monoclinic In5Te6 [C2/m] was studied in the Boltzmann equation for a metal (r2SCAN, scaled by Ziman's formula, with PBEsol's spin-orbit correction), where its r2SCAN Ziman electron-phonon resistivity at 77 K, SOC-corrected where applicable equals 8.38 μΩ·cm.
rhombohedral BaSrSbI [R3m] (gap: HSE06, wavelength: 193, period: 100, width: 30, height: 150) was studied in Meep, on r2SCAN with the gap of HSE06, where its 193 nm extinction ratio as a wire-grid polarizer equals 17.6 dB and its 193 nm transmittance as a wire-grid polarizer equals 27 %.
Within r²SCAN, trigonal YZrONS [P3m1] is found to have a mass per unit volume of 5.22 g/cc and a cohesive energy of 6.76 eV per atom.
Within r²SCAN, orthorhombic DyFe4Te4 [Cmmm] is found to have an average volume per atom of 23.4 Å³ per atom.
CaNb2CN2 [P63/mmc] was studied in isotropic Eliashberg theory in PBEsol, where its isotropic Eliashberg Tc equals 3.2 K.
Within Boltzmann equation in PET-MAD, on a structure that the potential relaxed and DFT didn't, monoclinic TlLa2VW2O12 [C2/c] (temperature: 300) is found to have a coherence fraction κC/κL at 300 K (MLIP, BTE) of 57.34 %, a four-phonon scattering rate normalized to the total rate for heat-carrying phonons at 300 K (BTE with MLP force constants) of 12.8 %, a phonon mean free path at 50% cumulative lattice thermal conductivity at 300 K (BTE, machine-learning potential) of 1.0 nm, a lattice thermal conductivity along the a axis at 300 K from the Boltzmann transport equation with a machine learning interatomic potential of 0.83 W m-1 K-1, a MLIP-based phonon thermal conductivity in the b direction at 300 K from Boltzmann transport theory of 0.72 W m-1 K-1 and a lattice thermal conductivity along [001] at 300 K obtained by solving the BTE with MLIP force constants of 0.82 W m-1 K-1.
rhombohedral Bi2GaAsTe6 [R-3] was studied in r2SCAN's bands fitted to HSE06's (with spin-orbit coupling), where its HSE06+SOC band gap of the bands used equals 0.17 eV.
Within r²SCAN, a (1 0 0)-oriented surface of cubic Fe5AlS8 [F-43m] is found to have a surface energy of 0.41 J/m2.
Within HSE06+D3, Cs3AgZnGaSb3 [Pmn21] is found to have an average volume per atom of 31.3 Å³ per atom.
Within an optimally tuned hybrid (PBE-based), orthorhombic ordered Mg0.5Zn0.5SiP2 [P222_1] is found to have a tuned short-range exact-exchange mixing parameter of 25.6 % and a second central moment of the Wannier function used in the tuning procedure of 2.88 Å².
orthorhombic magnesium tin nitride [Pbam] was studied in HSE, where its calculated bandgap energy equals 2.03 eV. When MgSnN2 (alloy, Fm-3m) is measured, the band gap is 2.3 eV.
cubic YPd3S4 [Pm-3n] was studied in r²SCAN, where its modulus of rigidity (G) equals 29 GPa and its Young's modulus E equals 80 GPa.
orthorhombic K2BaBeI4Br2 [Cmc2_1] was studied in r²SCAN, where its mass per unit volume equals 3.60 g/cc, its signed distance to the hull of all other phases (positive above) equals 35 meV per atom and its cohesive energy equals 3.16 eV per atom.
tetragonal LuB3C [P4/mbm] was studied in r²SCAN, where its net spin moment equals 0.00 μB/atom.
rhombohedral VW2B6 [R-3m] was studied in r2SCAN+rVV10, where its bulk modulus equals 326 GPa.
triclinic Ca2PbSiO4I2 [P-1] was studied in r2SCAN+rVV10, where its bulk modulus equals 40 GPa.